Crystal	Symmetry	System	Method	Remark	Result	observed
V3WC3	I-43m, #217	-	DFT-r2SCAN	-	mass per unit volume 8.68 g/cc; E_coh per atom 6.91 eV atom⁻¹; density of states at the Fermi level 0.46 per eV per atom	-
Ba7CuFe8As16O44	Pm, #6	-	r2SCAN+U	-	formation energy per atom -1.9 eV atom⁻¹	-
Cs2CuAl4Si2	I4/mmm, #139	-	r2SCAN+rVV10	-	K0 31 GPa	-
(010) Si5C5H2 surface	Cmc21, #36	-	r2SCAN+rVV10	-	E_vac − E_VBM 5.3 eV	-
NaLiSc2Te4	P-3m1, #164	-	r2SCAN+rVV10	-	mass per unit volume 4.84 g/cc; E_hull (compound itself excluded from the hull) 2 meV atom⁻¹; E_coh per atom 4.05 eV atom⁻¹	-
MgNi8Zn11Ge4	Imm2, #44	-	RPBE	+0.61 eV on another face	energy of adsorption of H minus that of OH using the Hammer–Hansen–Nørskov revised PBE (RPBE) functional 0.26 eV	-
KMg2BiTe	Pnma	-	HSE06+D3	-	calculated Eg (direct) 1.51 eV; calculated fundamental gap including spin–orbit effects 1.18 eV; mass per unit volume 4.59 g/cc; E_hull (compound itself excluded from the hull) 41 meV atom⁻¹	-
(111) Y2NiN surface	Cmcm, #63	nonmagnetic calculation	DFT-r2SCAN	-	work function φ 2.9 eV	-
Ag2CuAl2V3O12	C2/c	-	r2SCAN+rVV10	-	average volume per atom 12 Å^3/atom	-
Cd2PCl	I-42d, #122	-	DFT-r2SCAN	-	average volume per atom 28 Å^3/atom	-
GeSeS	I212121, #24	-	DD-RSH-CAM with spin-orbit coupling	-	calculated bandgap 3.2 eV	-
AgAsSe2	P-1, #2	-	r2SCAN+rVV10	-	magnetic moment 0.0 μB per atom	-
LaYTeO6	P321	-	DFT-r2SCAN	-	modulus of rigidity (G) 33 GPa; Young's modulus E 90 GPa	-
Rb2CaHfO4	P2/c, #13	-	DFT-r2SCAN	-	formation energy per atom -2.8 eV atom⁻¹	-
TlTa12S8	C2, #5	-	DFT-r2SCAN	-	mass per unit volume 10.00 g/cc; E_hull (compound itself excluded from the hull) 33 meV atom⁻¹; E_coh per atom 6.58 eV atom⁻¹; density of states at the Fermi level 0.27 per eV per atom	-
Fe8CuGa	P4/mmm	-	DFT-r2SCAN	-	magnetic moment 2.1 μB per atom	-
Li3CuMgBeAl4Se2S8	P1, #1	-	DFT-r2SCAN	-	Young's modulus E 70 GPa	-
YTcN2	Pnma, #62	-	DFT-r2SCAN	-	formation energy per atom -1.1 eV atom⁻¹	-
(111) gamma-Ni surface	-	-	DFT-r2SCAN	-	r2SCAN-calculated hydrogen adsorption energy ΔE_H -0.51 eV; r2SCAN-calculated sulfur adsorption energy ΔE_S -1.92 eV; E_ads(H) − E_ads(S) (r2SCAN) 1.41 eV	-
Ga2HfO5	Cmcm, #63	-	DFT-r2SCAN	without LO-TO splitting	highest optical phonon frequency at Γ 809 cm-1	-
(001) LiCd2InS4 surface	P2/m, #10	-	HSE06, as a correction to r2SCAN	-	ionisation energy calculated with HSE06 7.07 eV; depth of the HSE06 conduction band minimum below the vacuum level 4.95 eV	-
Sr2Nb2O7	P41212	-	r2SCAN+rVV10	-	average volume per atom 14 Å^3/atom	Sr2Nb2O7 (Cmc21): volume 13.58 Å³/atom (diffraction)
(20-21) Zr3Os3GeP2 surface	P-62m, #189	-	DFT-r2SCAN	-	work function φ 4.1 eV	-
Sc2Cr2C3	C2/m, #12	-	DFT-r2SCAN	-	average volume per atom 12 Å^3/atom	-